Simulation summary

Compound	Symmetry	measured	Functional	Result
rubidium tetrafluoroborate	No. 141	RbBF4 (Pnma): volume = 15.61 Å³/atom (diffraction)	r2SCAN	cell volume per atom 15 A^3/atom
Ir3Fe	No. 65	-	r2SCAN	total magnetic moment per atom 0.0 Bohr magnetons per atom
OsNi2Li3O6	No. 12	-	r2SCAN	calculated density 6.47 g/cm³; formation energy with respect to competing phases -7 meV/atom; E_coh 4.86 eV/atom
NbO2	P21/c	NbO2 (I41/a): volume = 11.72 Å³/atom (diffraction)	r²SCAN+D4	cell volume per atom 12 A^3/atom
MoCrCaO4	No. 74	-	r²SCAN+U	calculated bandgap energy 2.6 eV
AuCsO	No. 63	-	G0W0 from HSE06	min. Eg^dir (G0W0, HSE06 start) 3.55 eV; minimum direct gap minus fundamental gap (G0W0 on HSE06) 0.00 eV
calcium nitride fluoride	No. 166	-	diffusion Monte Carlo on cohesion (with LDA's fixed nodes)	DMC atomization energy per atom 4.53 eV/atom
PbAuCa	No. 216	-	r2SCAN	total magnetic moment per atom 0.0 Bohr magnetons per atom